Calculations on CuZnSiPSe$_2$ (No. 122) with r2SCAN+rVV10 yield a V/N of 20.1 A^3/atom.
With r²SCAN, we obtain for magnesium tellurite (MgTeO$_3$) (No. 148) a V/N of 15.5 A^3/atom.
Calculations on Zr$_2$Ge (No. 70) with r²SCAN yield a density ρ of 7.02 g cm⁻³, an atomization energy per atom of 5.87 eV atom⁻¹ and a N(E$_F$) of 0.428 per eV per atom.
With r²SCAN, we obtain for LiFeCo$_2$ (No. 123) an E$_f$ of 0.17 eV atom⁻¹.
With r²SCAN, we obtain for BaFe$_2$S$_4$ (No. 66) a largest atom-resolved magnetic moment of 3.31 Bohr magnetons, a magnetisation μ$_{0M}$ of 0.00 T and a ferromagnetic stabilization energy relative to the lowest competing magnetic order of -596 meV per magnetic atom.
Calculations on zinc-blende GaAs (F-43m) with r2SCANh yield a V/N of 22.6 A^3/atom. Measurements on it find a volume of 22.59 Å³/atom (diffraction).
With r²SCAN, we obtain for YPdGe (No. 62) a V/N of 19.5 A^3/atom.
With r²SCAN, we obtain for the (112) surface of WMn5Al2 (P4/mmm) a surface energy γ of 1.83 J m-2.
With r2SCAN+rVV10, we obtain for Au$_2$MoS$_4$ (No. 11) a density ρ of 7.10 g cm⁻³, a signed distance to the hull of all other phases (positive above) of 53 meV atom⁻¹ and an atomization energy per atom of 4.13 eV atom⁻¹.
Calculations on the (10-14) surface of Mn5Rh4Pt (R-3m) with r²SCAN yield a surface energy γ of 2.30 J m-2.
With r²SCAN, we obtain for a (1 3 1)-oriented surface of dihafnium silicide (Hf$_2$Si) (No. 70) a work function of 4.27 eV.
Calculations on a (10-12)-oriented surface of SrAuP (No. 194) with r²SCAN yield a surface energy γ of 0.72 J m-2.
Calculations on RaTe$_3$ (No. 113) with the RPA on formation and cohesion (on r2SCAN's orbitals) yield an E$_f$ (RPA) of -1.05 eV atom⁻¹ and an atomisation energy per atom within the random phase approximation (RPA) of 3.06 eV atom⁻¹.
Calculations on NiAgZnBi$_2$ (No. 1) with r2SCAN+rVV10 yield an E$_f$ of -0.02 eV atom⁻¹.
Calculations on tetragonal BaC2 (I4/mmm) with diffusion Monte Carlo on cohesion (with LDA's fixed nodes, against r2SCAN) yield a diffusion Monte Carlo correction to the cohesive energy of -0.03 eV atom⁻¹.
Calculations on BaZrSe2S (Pnma) with DD-RSH-CAM with spin-orbit coupling yield a calculated E$_{gap}$ of 1.37 eV.
With r²SCAN, we obtain for LaGaWO$_6$ (No. 14) a V/N of 12.8 A^3/atom.
With r2SCANh, we obtain for K2NaCr3H12 (C2/c) a calculated smallest valence-to-conduction band separation at the same k-point of 3.04 eV, a density ρ of 2.21 g cm⁻³ and a signed distance to the hull of all other phases (positive above) of 22 meV atom⁻¹.
With r²SCAN, we obtain for a (0 0 1)-oriented surface of Ti$_4$ON$_4$ (No. 87) a work function of 3.50 eV.
Calculations on AgGaS2 (P21/c) with r²SCAN yield a bulk modulus B$_0$ of 34 GPa. Experimentally, AgGaS2 (I-42d) has a bulk modulus of 72.2 GPa (average of published measurements).
Calculations on 2H-tungsten(IV) selenide with r2SCAN+rVV10 yield an E$_f$ of -0.61 eV atom⁻¹. When it is measured, the formation enthalpy is -185.3 kJ/mol (298 K).
With r²SCAN, we obtain for Co$_2$NiPt (No. 63) a largest atom-resolved magnetic moment of 2.14 Bohr magnetons, a magnetisation μ$_{0M}$ of 1.27 T, an abs(P(E$_F$)) of 58 % and a ferromagnetic stabilization energy relative to the lowest competing magnetic order of 102 meV per magnetic atom.
Calculations on Mg2CoSe3 (Pmmn) with r2SCAN+rVV10 yield a largest atom-resolved magnetic moment of 1.86 Bohr magnetons, a magnetisation μ$_{0M}$ of 0.00 T, an abs(P(E$_F$)) of 0.00 % and a ferromagnetic stabilization energy relative to the lowest competing magnetic order of -120 meV per magnetic atom.
Calculations on Fe4Ga2O9 (C2/m) with r²SCAN yield a calculated E$_{gap}$ of 1.15 eV.